Ag3HSe (No. 221) by DFT-r2SCAN -> calculated band gap Eg 0.0 eV
Pt-Ni-Pb compound Pt2Ni3Pb4 (No. 156) by DFT-HSE06 -> calculated band gap Eg 0.0 eV
TiIrGe (P-6m2) by LDA+SOC -> calculated band gap Eg 0.0 eV [experimental value: TiIrGe (Pnma): band gap = 0 eV (a metal, no gap)]
Mn-Fe-Pt-Ni compound Mn2FePtNi8 (No. 8) by HISS -> calculated band gap Eg 0.0 eV
MgHg2Pb2Se5 (magnesium mercury lead selenide) (No. 119) by GW (G0W0 from PBEsol) -> calculated band gap Eg 1.2 eV
ordered In0.5Al0.5P0.5As0.5 (No. 25), +3% uniaxial strain parallel to [001] by HSE06@PBE -> calculated band gap Eg 1.7 eV
Cd2Hg2S3Se3Zn2 (No. 1), P1 atomic arrangement with 56% mixed pairs by DFT-HSE06 -> calculated band gap Eg 1.4 eV
Ta-Mo-Al-Ni compound Ta2Mo8AlNi (No. 2) by N12 -> calculated band gap Eg 0.0 eV
AsCu3S2Se2 (No. 42), +2.4% (100) biaxial strain, out-of-plane dimension fixed by DFT-r2SCAN -> calculated band gap Eg 0.0 eV
HfFeH (hafnium iron hydride) (No. 51) by rVV10 -> calculated band gap Eg 0.0 eV
Y2PdCu3Ga4 (P-4m2) by HSE12s -> calculated band gap Eg 0.0 eV
F6Ge2Pb (No. 12) by HSE03 -> calculated band gap Eg 4.1 eV
C22H24Te4 (No. 2) by TASK -> calculated band gap Eg 1.5 eV
Rb2PdH6 (rubidium palladium hydride) (No. 225), -1% isotropic strain within the (001) plane by GW (G0W0 from r2SCAN) -> calculated band gap Eg 6.1 eV
ordered Zr0.75Ti0.25S2 (No. 215) by LAK -> calculated band gap Eg 1.0 eV
As2CsMg3PZn (No. 25), -1.5% (010) biaxial strain, out-of-plane dimension fixed by r2SCAN+rVV10 -> calculated band gap Eg 1.3 eV
Cu2CdSnTe4 (I-42m) by BEEF-vdW -> calculated band gap Eg 0.0 eV
ordered Ga0.5Al0.5P0.625As0.375 (No. 25) by PBE0 -> calculated band gap Eg 2.7 eV
MoO12Sb6 (No. 148) by DFT-PBEsol -> calculated band gap Eg 1.6 eV
Nb-Ir-Al compound NbIr3Al2 (No. 123) by DFT-HSE06 -> calculated band gap Eg 0.0 eV
KAlTe2 (potassium aluminum telluride) (No. 140) by SCAN+rVV10 -> calculated band gap Eg 2.1 eV
RaMgSbH (P3m1) by DFT-HSE06 -> calculated band gap Eg 2.3 eV
Se3Si2 (No. 162), keeping the Si2Te3 lattice by TM -> calculated band gap Eg 0.0 eV
Cd2Cu4HfS8Sn (No. 38) by DFT-HSE06 -> calculated band gap Eg 1.7 eV
Ce-Pt-In compound CePt4In (No. 216), +2% (001) biaxial strain, out-of-plane dimension fixed by DFT-r2SCAN -> calculated band gap Eg 0.0 eV [experimental value: unstrained CePt4In (cubic, F-43m): band gap = 0 eV (a metal, no gap)]
ordered Mg0.25Cd0.75O (No. 65), Imma atomic arrangement by r2SCAN0 -> calculated band gap Eg 2.4 eV
21H-SiC (P3m1), +1.5% biaxial strain in the (0001) plane by DD-RSH-CAM -> calculated band gap Eg 2.7 eV [experimental value: unstrained SiC (phase not stated): band gap = 3.0 eV (indirect, at low temperature)]
Ti3CrSe8 (P-3m1) by r2SCAN+rVV10 -> calculated band gap Eg 0.0 eV
TiSi2-type Al2Ru, uniaxial strain ∥ [010]: +3.6%, transverse dimensions constant by sX-LDA -> calculated band gap Eg 0.2 eV [experimental value: unstrained Al2Ru (Fddd): band gap = 0.3 eV (polycrystal, 95% dense, Arrhenius fit of resistivity above 500 K)]
HfWS4 (hafnium tungsten sulfide) (No. 12), keeping the HfTiS4 lattice by HSE06+D3(BJ) -> calculated band gap Eg 0.0 eV
Zn-Pt-Ag compound ZnPtAg3 (No. 8) by HSEsol -> calculated band gap Eg 0.0 eV
Cd4HgSe2Te3 (R3m), +3.6% uniaxial strain along [11-20] by DFT-HSE06 -> calculated band gap Eg 0.6 eV